compound  symmetry  case  theory  remark  result  observed
AsB₂CoFe₄  I4/mcm  -  PBE  -  volume 10.0 Å³ per atom  -
ordered Ge₀.₇₅Si₀.₂₅  P3m1  -  GFN1-xTB (tight binding)  without LO-TO splitting  highest zone-center phonon frequency 323 cm⁻¹  -
HfZrS2Se2  P3m1  -  LDA+SOC  doubtful: the gap is so narrow that the bands may be crossed or inverted  computed band gap 0.13 eV  -
As₂Zn₃  Pn3̄m  -  PW91  doubtful  density of states within about 0.2 eV of the Fermi level 0.168 states/eV per atom  -
BiPb2TaO6  Pmm2  -  PBE  -  mean electron effective mass 0.58 electron masses  -
TaW2MoS8  Pmm2  -  PET-OMat-S (machine-learned potential)  doubtful: it includes the strain energy of another functional's geometry  formation energy -0.88 eV per atom  -
MgP₂Si  P3m1  -  PBE  -  formation energy -0.24 eV per atom  -
NSiTiZr  R3m  -  LDA  -  density 5.577 g/cm³; mean distance to the nearest neighbour 2.255 Å; lattice constant a 3.071 Å; lattice constant c 19.81 Å; mean distance from the Ti site to its 3 nearest neighbours 2.056 Å  -
Ti3TaIrCu5  Amm2  at 8 GPa  vdW-DF-C09  -  volume 13.2 Å³ per atom  -
Ni6GeSi  P4/mmm  -1% uniaxial strain along [001]  PBE  -  mean transverse strain 0.349 %  -
CoMn₂Pt  P4/mmm  -  PBEsol  -  net magnetic moment 2.24 μB per atom  -
AsGa₃P₂  Imm2  -  GW (G₀W₀@PBE)  -  computed band gap 1.89 eV  -
Mg₂Se₂SnTe  P3m1  at 1.5 GPa  PBE  doubtful: the gap is so narrow that the bands may be inverted  mean electron effective mass 0.25 electron masses  -
cubic perovskite AlLaO₃  -  uniaxial strain ∥ [110]: +3%, transverse dimensions constant  r2SCAN+D3(BJ)  -  hole mass (harmonic mean over directions) 0.928 m_e; energy relative to the unstrained cell 12.13 meV/atom; uniaxial stress, positive in tension 11.61 GPa  -
HfO₈Ti₂W  Cmmm  under uniaxial strain of -3% in the [100] direction  PBEsol+U  -  computed band gap 0.00 eV  -
O₄Pb₃Sn  Pm  -  rev-vdW-DF2  doubtful: the k-points may have missed a band edge, or a crossing of bands  mean electron effective mass 0.46 electron masses  -
MoReS4  -  sheet, +1% uniaxial strain along a shortest lattice vector  MACE-MPA-0 (machine-learned potential)  -  lowest optical phonon at the zone centre (negative if imaginary) 123.5 cm⁻¹  -
rutile O₂V  P4₂/mnm  magnetic ordering: ferromagnetic  r2SCAN  doubtful: it includes the strain energy of another functional's geometry  formation energy -2.67 eV per atom  O2V (tetragonal, P42/mnm): formation enthalpy -713 kJ/mol
CNNbTa  P3m1  -  WC  -  density of states within about 0.2 eV of the Fermi level 0.396 states/eV per atom; mean Fermi velocity 4.618 10⁵ m/s  -
wurtzite CdS  P63mc  -  mBJ  -  computed band gap 2.76 eV  band gap 2.42 eV (bulk)
NaBiGe2P4  I-4  -  PET-OMat-S (machine-learned potential)  -  elastic constant C11 99.44 GPa; elastic constant C12 44.06 GPa; elastic constant C13 37.39 GPa; elastic constant C33 33.45 GPa; elastic constant C44 27.58 GPa  -
half-Heusler ScPtSb  F-43m  -  CHGNet 0.3.0 (machine-learned potential)  -  lowest optical phonon at the zone centre (negative if imaginary) 63.40 cm⁻¹  -
MoS₂  -  2D form, biaxial in-plane strain ε = +4.5%  PBE  -  computed band gap 0.72 eV  -
ISbW  P6̄m2  at 1.5 GPa  rev-vdW-DF2  -  volume 23.5 Å³ per atom  -
WReS3Se  P3m1  -  LDA  doubtful: it includes the strain energy of another functional's geometry  formation energy -0.63 eV per atom  -
C₆TaV₄W  P6̄  biaxially strained by +1.6% in the (0001) plane  PET-OMat-S (machine-learned potential)  -  energy relative to the unstrained cell 9.262 meV/atom; mean in-plane stress, positive in tension 9.279 GPa  -
NdO₃V  Pm3̄m  -  PBEsol  -  lattice constant a 3.804 Å; density 7.338 g/cm³; mean distance to the nearest neighbour 2.059 Å; shortest distance from Nd to its first shell of neighbours 2.690 Å; longest distance from Nd to its first shell of neighbours 2.690 Å  a = 3.89 Å (diffraction); NdO3V (perovskite, Pnma): density 6.868 g/cm³ (from unit-cell volume)
BeZn3S4  P3m1  -  PBEsol+D3  -  hole mass (harmonic mean over directions) 0.484 m_e  -
4H-SZn  -  -  PBEsol  -  volume 19.2 Å³ per atom  volume 19.81 Å³/atom (4-layer polytype, diffraction)
In₂MgS₄  Fd3̄m  -  PBEsol  -  lowest optical phonon at the zone centre (negative if imaginary) 47.39 cm⁻¹; mean electronic relative permittivity 6.301; long-wavelength refractive index (mean over directions) 2.510; birefringence (extraordinary less ordinary index) 0.000  -
AlLuO₃  P3m1  -  PBE  -  volume 12.1 Å³ per atom  -
Ag6Cl5I  Cmmm  -  PET-OMat-S (machine-learned potential)  -  bulk modulus 41 GPa  -